* InAuB2C2 [P-3m1, No. 164]: r2SCAN+rVV10 (remark: doubtful: it relaxed to a cell whose proportions differ from the given one's by over 8%) DOS within ~0.2 eV of E_F 0.189 states/eV per atom
* nickel disilicide [P-3m1, No. 164]: GGA-PBEsol density 5.134 g cm⁻³, average nearest-neighbor distance 2.345 Å, cell length a 2.846 Å, lattice constant c 5.296 Å, mean distance between the silicon site and the 3 closest atoms 2.345 Å [measured: NiSi2 (Fm-3m): density = 4.86 g/cm³]
* Sr3CrAlO6 [R-3c]: r²SCAN maximum local spin moment 2.820 Bohr magnetons
* ilmenite-type sodium niobate [R-3, No. 148], under uniaxial strain of +1% in the [11-20] direction: GLLB-SC calculated direct gap E_g,dir 6.603 eV [measured: unstrained NaNbO3 (Pbcm): smallest direct gap = 4.45 eV (295 K, spectroscopic ellipsometry)]
* 4H-silicon carbide, -0.5% equibiaxial strain in (0001): GGA-PBEsol volume 10 A^3/atom [measured: unstrained SiC (24-layer polytype, R3m): volume = 10.37 Å³/atom (diffraction)]
* calcite (calcium carbonate): GGA-PBEsol volume 12 A^3/atom [measured: volume = 12.24 Å³/atom (diffraction)]
* SnSrTi2O6 [P4mm, No. 99]: GGA-PBEsol (remark: doubtful) hole conductivity effective mass (directional harmonic mean) 0.736 m_e
* ordered BaZr0.5Hf0.5O3 [P4/mmm, No. 123]: HSE06@PBE calculated bandgap energy 5.1 eV
* BiAlO3 [R3m]: HSE06@PBE calculated direct gap E_g,dir 4.085 eV
* TiSiO4 [Cmmm]: GW (G₀W₀@PBE) calculated bandgap energy 2.7 eV
* zinc-blende ZnO, under +3.6% shear between [001] and [110]: MACE-MPA-0 (machine-learned potential) frequency of the lowest Γ-point optical mode (negative values denote imaginary frequencies) 354.8 cm-1
* platinum disulfide [P-3m1, No. 164], under uniaxial strain of +3% in the [1-100] direction: PBE+D3(BJ) strain energy E_s 8.447 meV per atom, σ (uniaxial, tension positive) 5.340 GPa
* Co3Pt2Ni3 [P-4m2, No. 115], -2% equibiaxial strain in (001): EAM (force field) strain energy E_s 5.241 meV per atom, half-trace of the in-plane stress tensor (compression negative) -3.817 GPa
* chromium(II) sulfide [P63/mmc, No. 194]: LDA (remark: not the ground state) magnetic moment 1.1 μ_B/atom
* KY2CuS4 [Cmcm], -0.5% biaxial strain in the (001) plane: HSE calculated bandgap energy 1.8 eV
* BiSbTe3, sheet, both in-plane lattice constants changed by +1.5%: PET-OMAD-S (machine-learned potential) frequency of the lowest Γ-point optical mode (negative values denote imaginary frequencies) 41.12 cm-1
* AgCuAu2Sn2 [Immm, No. 71], -1% equibiaxial strain in (010): GGA-PBE calculated bandgap energy 0.0 eV
* ordered Zr0.5Ti0.5Si [Pmmn, No. 59]: GGA-PBE (remark: doubtful: it includes the strain energy of another functional's geometry) enthalpy of formation -0.6 eV per atom
* YAlO3 [R-3c]: GGA-PBEsol CBM effective mass 1.06 m_e
* CoPt2Cu2 [R3m], +3% uniaxial strain along [11-20], other dimensions held: PET-OMat-S (machine-learned potential) strain energy E_s 11.02 meV per atom, σ (uniaxial, tension positive) 8.317 GPa
* ScInAlN3 [P-3m1, No. 164], P-3m1 ordered phase, 17% dissimilar pairs: PET-OMAD-S (machine-learned potential) enthalpy of formation -1.0 eV per atom
* Zr3N2 [R-3c], -0.5% biaxial strain in the (10-10) plane: r²SCAN lattice constant c 15.63 Å, density 6.970 g cm⁻³, average nearest-neighbor distance 2.256 Å, minimum distance from Zr to its nearest neighbors 2.254 Å, longest center-to-vertex distance in the Zr coordination polyhedron 2.305 Å
* rock-salt zirconium carbide [Fm-3m, No. 225], under uniaxial strain of +3% in the [001] direction: RPBE volume 13 A^3/atom [measured: unstrained ZrC (Fm-3m): volume = 12.98 Å³/atom (298 K, diffraction)]
* TiSiC2 [P63mc], +1.12% shear strain between [1-100] and [0001]: GGA-PBE hole conductivity effective mass (directional harmonic mean) 0.597 m_e, strain energy E_s 0.252 meV per atom, shear stress component 0.606 GPa
* HfMoSe3Te [P3m1, No. 156]: r²SCAN DOS within ~0.2 eV of E_F 0.281 states/eV per atom
* YCu2InO4 [C2/m, No. 12]: GGA-PBEsol CBM effective mass 0.52 m_e
* Nb3W3PtAl [R3, No. 146]: PW91 enthalpy of formation -0.2 eV per atom
* LaBi3O8 [Cm], +4.5% biaxial strain in the (100) plane: MACE-MPA-0 (machine-learned potential) volume 16 A^3/atom
* 4H-Si [P63/mmc]: GFN1-xTB (tight binding) C44 37.88 GPa, isotropic Poisson ratio (VRH) 0.268, empirically estimated Vickers hardness 6.914 GPa, longitudinal sound velocity v_l (polycrystalline) 8.256 km s⁻¹, v_t (polycrystal) 4.648 km s⁻¹, θ_D from elastic constants 549.4 K [measured: Si (Fd-3m): Vickers hardness = 11.7 GPa (175 g load), longitudinal speed of sound = 8.43 km/s (approximate), transverse speed of sound = 5.41 km/s, Debye temperature = 645 K (single crystal, 280 K); Si (cubic, Fd-3m): Poisson's ratio = 0.28]
* RhAl7 [Pmmm, No. 47]: MACE-MPA-0 (machine-learned potential) frequency of the lowest Γ-point optical mode (negative values denote imaginary frequencies) 77.98 cm-1
* HfZrTiN3 [Imm2, No. 44], -1.5% equibiaxial strain in (001): GGA-PBEsol cell length a 3.087 Å, b lattice parameter 4.373 Å, lattice constant c 9.508 Å, density 9.304 g cm⁻³, average nearest-neighbor distance 2.176 Å, minimum distance from Zr to its nearest neighbors 2.186 Å
* AlB2N3 [Amm2], at 2 GPa: PBE+D3(BJ) longest center-to-vertex distance in the N coordination polyhedron 1.649 Å, ΔV/V -5.673 %